PBEsol gives GeSi$_2$N$_4$ [Pm] a V/N of 11.1 Å^3/atom. MACE-MPA-0 (machine-learned potential) predicts that TiWNi2Si4 [P2/m] has a V/N of 13.2 Å^3/atom. PBE predicts that InScN$_2$ [R$\bar{3}$m] (+1.5% axial strain in the [1$\bar{1}$00] direction) has a V/N of 12.4 Å^3/atom. PBE gives Ti$_3$ZrN$_4$ [R$\bar{3}$m] a V/N of 10.2 Å^3/atom. PBE predicts that YInAlSb3 [I4mm] has a V/N of 28.1 Å^3/atom. PET-OMat-S (machine-learned potential) gives Fe$_2$Si [P$\bar{3}$m1] a V/N of 10.7 Å^3/atom. PBE gives GdH$_3$O$_3$ [P6$_3$/m] ((0001) plane strained biaxially by -1%) a V/N of 9.1 Å^3/atom. Experiment gives unstrained GdH3O3 (P63/m) a volume of 9.00 Å³/atom (diffraction). LDA gives InAlGa2Se6 [Cm] a V/N of 22.8 Å^3/atom. LDA predicts that Sr2MnRePb4 [I-4m2] has a V/N of 26.8 Å^3/atom. PET-MAD-S 1.6 (machine-learned potential) predicts that NbNaS$_2$ [P6$_3$/mmc] has a V/N of 17.9 Å^3/atom. Measurements on NbNaS2 (P63/mmc) find a volume of 17.81 Å³/atom (diffraction). PBEsol gives VHf$_3$C$_2$N$_2$ [R3m] a V/N of 11.0 Å^3/atom. PBE predicts that Co$_2$NI [P$\bar{4}$m2] has a V/N of 16.5 Å^3/atom. MACE-MPA-0 (machine-learned potential) predicts that SiGe [Ama2] (-2% axial strain in the [010] direction) has a V/N of 21.6 Å^3/atom. PBE predicts that AlPO$_4$ [P2$_1$] ((010) plane strained biaxially by -1.5%) has a V/N of 15.7 Å^3/atom. When unstrained AlPO4 (P3121) is measured, the volume is 12.89 Å³/atom (diffraction). PBE gives chalcopyrite InCuTe$_2$ ((110) plane strained biaxially by +0.75%) a V/N of 31.6 Å^3/atom. Measurements on unstrained InCuTe2 (I-42d) find a volume of 29.33 Å³/atom (diffraction). PET-OMAD-S+D3(BJ) (machine-learned potential) predicts that ZrHfCl$_8$ [P2] ((001) plane strained biaxially by +1.5%) has a V/N of 26.1 Å^3/atom. GFN1-xTB (tight binding) gives Ti$_3$HfO$_8$ [P2/c] (ordered P2/c structure with 25% unlike-atom pairs) a V/N of 10.8 Å^3/atom. PBE+D3(BJ) gives ReVMo$_2$S$_8$ [P$\bar{6}$m2] ((0001) plane strained biaxially by +1%) a V/N of 17.3 Å^3/atom. CHGNet 0.3.0+D3(BJ) (machine-learned potential) predicts that WS$_2$ [P6$_3$/mmc] ((0001) plane strained biaxially by +2.4%) has a V/N of 18.2 Å^3/atom. In experiments on unstrained WS2 (P63/mmc), the volume is 17.68 Å³/atom (diffraction). SevenNet-l3i5 (machine-learned potential) predicts that HfGe$_2$SiO$_8$ [Pmmm] has a V/N of 10.2 Å^3/atom. PBE+D3(BJ) predicts that PbCdI₄ [No. 156] ((0001) in-plane biaxial strain of +2.4%) has a V/N of 39.5 Å^3/atom. PBE gives AlGa$_2$InAs$_4$ [Pm] a V/N of 25.1 Å^3/atom. PBE+D3(BJ) gives Hg$_6$Si$_2$O$_7$ [C2/m] (-1.6% axial strain in the [100] direction) a V/N of 17.2 Å^3/atom. When unstrained Hg6Si2O7 (C2/m) is measured, the volume is 16.74 Å³/atom (diffraction). PET-OMAD-S+D3(BJ) (machine-learned potential) gives AlAgSSe [R3m] ((0001) plane strained biaxially by +1.5%) a V/N of 22.4 Å^3/atom. r²SCAN+rVV10 gives Ta$_2$O$_5$ [Pmmn] a V/N of 13.7 Å^3/atom. Experimentally, Ta2O5 (Pmmm) has a volume of 12.73 Å³/atom (diffraction). rev-vdW-DF2 predicts that MgSnO2 [Imma] (at 8 GPa) has a V/N of 14.5 Å^3/atom. PBEsol predicts that CuPt$_3$ [P$\bar{6}$m2] has a V/N of 14.3 Å^3/atom. PBE predicts that Li$_3$Ge [Fm$\bar{3}$m] has a V/N of 15.6 Å^3/atom. LDA gives GaTlSeTe [P4mm] a V/N of 25.2 Å^3/atom. PBE+D3(BJ) gives BrF$_3$ [Cmc2$_1$] ((001) plane strained biaxially by -0.5%) a V/N of 16.8 Å^3/atom. Measurements on unstrained BrF3 (Cmc21) find a volume of 16.07 Å³/atom (diffraction). PBEsol predicts that Co$_3$RuSi$_4$ [R3] ((10$\bar{1}$0) plane strained biaxially by +4.5%) has a V/N of 11.9 Å^3/atom. PBEsol predicts that AlSc$_2$N$_3$ [R3] has a V/N of 12.2 Å^3/atom.